Q: What does r2SCAN+SOC give for ScPt6Ag (space group P4/mmm) (+0.8% biaxial strain in the (001) plane)?
A: The volume is 15.8 Å³/atom.

Q: What does r2SCAN meta-GGA give for Co5Ga6 (space group Immm) (-1% uniaxial strain along [100])?
A: The volume is 12.2 Å³/atom.

Q: What does PET-MAD-S 1.6 (machine-learned potential) give for Ta2Nb5 (space group I4/mmm) (-1% biaxial strain in the (001) plane)?
A: The volume is 18.1 Å³/atom.

Task: estimate the DFT-LDA result for 1T-TiS2 (space group P-3m1) (uniaxial strain ∥ [0001]: +1%).
Answer: volume 17.4 Å³/atom
In experiments on unstrained TiS2 (P-3m1), the volume is 19.14 Å³/atom (diffraction).

Task: estimate the PET-OMat-S (machine-learned potential) result for CrPt6Cu (space group Fm-3m) (under 6 GPa).
Answer: volume 14.3 Å³/atom

Q: What does EAM (force field) give for W2Mo (space group Cmcm)?
A: The volume is 15.9 Å³/atom.

Q: What does DFT (PBEsol) give for Ti5WCu4 (space group P4/mmm)?
A: The volume is 14.4 Å³/atom.

Q: What does SevenNet-0 (machine-learned potential) give for Ba3Tl2P4 (space group C2/c)?
A: The volume is 32.0 Å³/atom.

Q: What does DFT (PBEsol) give for CaNi5 (space group P6/mmm)?
A: The volume is 13.2 Å³/atom.

Q: What does SevenNet-l3i5 (machine-learned potential) give for V3WCo2Ge3 (space group Amm2) (remark: doubtful: it relaxed to a cell whose proportions differ from the given one's by over 8%)?
A: The volume is 13.7 Å³/atom.

Task: estimate the rVV10 result for C6H10Cl4N4Sn (space group P-1).
Answer: volume 13.5 Å³/atom

Q: What does rev-vdW-DF2 give for In2AlGaSe6 (space group R3m)?
A: The volume is 25.9 Å³/atom.

Task: estimate the r2SCAN meta-GGA result for M-Nb2O5 (uniaxial strain ∥ [110]: +1%).
Answer: volume 14.3 Å³/atom
Measurements on unstrained Nb2O5 (I4/mmm) find a volume of 14.29 Å³/atom (diffraction).

Q: What does MACE-MPA-0 (machine-learned potential) give for Ca3TaTi2O9 (space group P-3m1)?
A: The volume is 12.2 Å³/atom.

Q: What does PET-MAD-S 1.6 (machine-learned potential) give for cubic BAs?
A: The volume is 13.7 Å³/atom.
When BAs (F-43m) is measured, the volume is 13.63 Å³/atom (diffraction).

Q: What does MACE-MPA-0 (machine-learned potential) give for Ti2Nb4Ni9 (space group C2/m)?
A: The volume is 13.5 Å³/atom.

Q: What does PET-OMat-S (machine-learned potential) give for Pb3Cu2SSe4 (space group R3m)?
A: The volume is 23.2 Å³/atom.

Q: What does PET-OMat-S (machine-learned potential) give for RbIBr2 (space group R-3m)?
A: The volume is 57.0 Å³/atom.

Q: What does HSE06 hybrid DFT give for BeZn3TeS3 (space group Amm2)?
A: The volume is 20.5 Å³/atom.

Q: What does GFN1-xTB (tight binding) give for TaAg8 (space group I4/mmm) (at 8 GPa)?
A: The volume is 17.4 Å³/atom.

Q: What does r2SCAN meta-GGA give for NbMoTi2O8 (space group C222) (biaxial ε_∥ = -1.5%, (001) plane)?
A: The volume is 12.2 Å³/atom.

Task: estimate the r2SCAN meta-GGA result for AlNi (space group C2/m).
Answer: volume 12.6 Å³/atom
As measured, AlNi (Pm-3m) has a volume of 11.96 Å³/atom (diffraction).

Q: What does HSE06+D3(BJ) give for SnPt2S2Se4 (space group P3m1) (uniaxial strain ∥ [0001]: -0.75%)?
A: The volume is 20.0 Å³/atom.

Q: What does MACE-MPA-0 (machine-learned potential) give for AuVF6 (space group R-3) (uniaxial strain ∥ [0001]: +3%)?
A: The volume is 16.6 Å³/atom.

Q: What does rigid-ion Morse (force field) give for CaSnO3 (space group P4/mbm)?
A: The volume is 12.6 Å³/atom.
Experiment gives CaSnO3 (Pm-3m) a volume of 10.97 Å³/atom (diffraction).

Q: What does r2SCAN meta-GGA give for Y3Ge7 (space group Cmmm)?
A: The volume is 20.6 Å³/atom.

Task: estimate the DFT (PBEsol) result for MnO2 (space group Pnnm).
Answer: volume 9.0 Å³/atom
In experiments on MnO2 (P42/mnm), the volume is 9.25 Å³/atom (diffraction).

Task: estimate the HSEsol result for Nb4GaC2 (space group R-3m).
Answer: volume 13.9 Å³/atom

Task: estimate the MACE-MPA-0+D3(BJ) (machine-learned potential) result for C3H6NSb (space group C2/c) (under 2 GPa) (remark: doubtful: it relaxed to a cell whose proportions differ from the given one's by over 8%).
Answer: volume 11.2 Å³/atom
In experiments on C3H6NSb (C2/c) at ambient pressure, the volume is 12.48 Å³/atom (173 K, diffraction).

Task: estimate the DFT (PBEsol) result for Pd3Si4 (space group C2/m) (+2% biaxial strain in the (001) plane).
Answer: volume 15.8 Å³/atom

Q: What does PET-OMAD-S (machine-learned potential) give for Ti8Co (space group I4/mmm) (at 12 GPa)?
A: The volume is 14.1 Å³/atom.

Q: What does r2SCAN meta-GGA give for SnGe5Se5Te (space group P2/m)?
A: The volume is 23.8 Å³/atom.